{"formula": "orthorhombic Cu2InGaSe4", "sg": "Fmm2", "xc": "GGA-PBE", "density [g/cm³]": 5.419, "mean distance to the nearest neighbour [Å]": 2.470}
{"formula": "tetragonal Sr2TiN2Br2", "sg": "I4/mmm", "case": "+0.8% uniaxial strain along [001]", "xc": "GGA-PBE", "energy relative to the unstrained cell [meV/atom]": 0.030, "uniaxial stress, positive in tension [GPa]": 0.053}
{"formula": "cubic Sr2ZrGeO6", "sg": "Fm-3m", "xc": "LDA", "calculated smallest direct gap [eV]": 3.909}
{"formula": "Mo3SnS4Se4", "sg": "Pmm2", "xc": "vdW-DF-cx", "density of states within about 0.4 eV of the Fermi level [states/eV per atom]": 0.241}
{"formula": "rhombohedral NbTaC2", "sg": "R-3m", "xc": "GGA-PBEsol", "lowest optical phonon at the zone centre (negative if imaginary) [cm⁻¹]": 106.8}
{"formula": "L21 AuAgZn2", "xc": "GGA-PBE", "density of states within about 0.2 eV of the Fermi level [states/eV per atom]": 0.244, "mean Fermi velocity [10⁵ m/s]": 14.13}
{"formula": "tetragonal Si3C", "sg": "P-4m2", "xc": "r²SCAN", "bulk modulus [GPa]": 133}
{"formula": "monoclinic Ge3SiO8", "sg": "P2", "case": "+1.5% uniaxial strain along [100]", "xc": "GGA-PBE", "remark": "without LO-TO splitting", "highest zone-center phonon [cm-1]": 777}
{"formula": "rocksalt ZrS", "xc": "GGA-PBEsol", "remark": "doubtful", "density of states within about 0.2 eV of the Fermi level [states/eV per atom]": 0.676}
{"formula": "tetragonal Sr2HfTiO6", "sg": "I4/m", "xc": "GGA-PBEsol", "hole mass (harmonic mean over directions) [m_e]": 1.913}
{"formula": "A-type Y2O3", "sg": "P-3m1", "xc": "GGA-PBE", "bulk modulus [GPa]": 140, "experiment": "Y2O3 (C-type cubic bixbyite, Ia-3): bulk modulus 147 GPa (powder, high-pressure XRD)"}
{"formula": "rhombohedral ScBi2TiO6", "sg": "R3", "xc": "GGA-PBEsol", "formation energy [eV/atom]": -2.3}
{"formula": "tetragonal MnFe3Pd2Pt2", "sg": "P4mm", "xc": "PET-OMat-S (machine-learned potential)", "formation energy [eV/atom]": -0.2}
{"formula": "trigonal Nb3ReS4Se4", "sg": "P3m1", "case": "+2% biaxial strain in the (0001) plane", "xc": "r2SCAN+D3(BJ)", "energy relative to the unstrained cell [meV/atom]": 11.30, "mean in-plane stress, positive in tension [GPa]": 4.398}
{"formula": "trigonal SiSn", "sg": "P3m1", "case": "-1% biaxial strain in the (0001) plane", "xc": "HSE06", "calculated band gap [eV]": 0.8}
{"formula": "monoclinic Ge2CO6", "sg": "C2", "xc": "WC", "hole mass (harmonic mean over directions) [m_e]": 3.711}
{"formula": "RuNi2Ge6", "sg": "P-3m1", "xc": "PET-OMat-S (machine-learned potential)", "formation energy [eV/atom]": -0.1}
{"formula": "tetragonal ScZn2", "sg": "I4/mmm", "xc": "PET-OMAD-S (machine-learned potential)", "formation energy [eV/atom]": -0.3}
{"formula": "δ-AuSn", "case": "at 2 GPa", "xc": "GGA-PBE", "density of states within about 0.2 eV of the Fermi level [states/eV per atom]": 0.327, "mean Fermi velocity [10⁵ m/s]": 11.59}
{"formula": "CuPt-ordered Ga2PAs", "sg": "R3m", "case": "+1.5% biaxial strain in the (11-20) plane", "xc": "GGA-PBEsol", "volume [Å³/atom]": 22}
{"formula": "tetragonal BaTiO3", "sg": "P4mm", "case": "-2.4% uniaxial strain along [110]", "xc": "rigid-ion Morse (force field)", "remark": "doubtful", "volume [Å³/atom]": 13, "experiment": "unstrained BaTiO3 (P4mm): volume 12.85 Å³/atom (diffraction)"}
{"formula": "Li2SnWS6", "sg": "R3", "xc": "PET-OMat-S (machine-learned potential)", "lowest optical phonon at the zone centre (negative if imaginary) [cm⁻¹]": 11.80}
{"formula": "monoclinic GaB4P5", "sg": "Cm", "case": "+3.6% shear strain between [001] and [010]", "xc": "PBE+D3", "electron effective mass [m_e]": 0.33}
{"formula": "monoclinic Bi2CuSn", "sg": "Pm", "xc": "GGA-PBEsol", "density [g/cm³]": 9.761, "mean distance to the nearest neighbour [Å]": 2.848, "lattice constant a [Å]": 3.155, "lattice constant b [Å]": 3.358, "lattice constant c [Å]": 9.739, "β of the conventional cell [°]": 98.37}
{"formula": "tetragonal ZrVN2", "sg": "P4/mmm", "case": "+1.5% uniaxial strain along [110]", "xc": "GGA-PBEsol", "magnetic moment [μB/atom]": 0.2}
{"formula": "CuCl2", "case": "nanosheet, +3% uniaxial strain in its plane, at right angles to a shortest lattice vector, other dimensions held", "xc": "r²SCAN", "remark": "doubtful", "ionization potential [eV]": 7.1}
{"formula": "C15 ScAl2", "sg": "Fd-3m", "case": "+4.5% biaxial strain in the (001) plane", "xc": "GGA-PBEsol", "density [g/cm³]": 2.870, "mean distance to the nearest neighbour [Å]": 2.835, "shortest distance from Sc to its first shell of neighbours [Å]": 3.104, "longest distance from Sc to its first shell of neighbours [Å]": 3.340, "strain normal to the (001) plane [%]": -1.687, "experiment": "unstrained ScAl2 (Fd-3m): density 3.017 g/cm³ (X-ray density)"}
{"formula": "orthorhombic MgHfO3", "sg": "Pnma", "xc": "GGA-PBEsol", "electron effective mass [m_e]": 0.41}
{"formula": "trigonal Ga4TeSeS2", "sg": "P3m1", "xc": "optB88-vdW", "hole mass (harmonic mean over directions) [m_e]": 0.255}
{"formula": "monoclinic In3Al3AsSb5", "sg": "Pm", "xc": "PET-OMAD-S (machine-learned potential)", "bulk modulus [GPa]": 47}
{"formula": "W", "case": "-0.75% biaxial strain in the (110) plane", "xc": "EAM (force field)", "volume [Å³/atom]": 15, "experiment": "unstrained W (Im-3m): volume 15.85 Å³/atom (diffraction)"}
{"formula": "CdRh2O4", "sg": "Fd-3m", "xc": "SevenNet-l3i5 (machine-learned potential)", "volume [Å³/atom]": 13}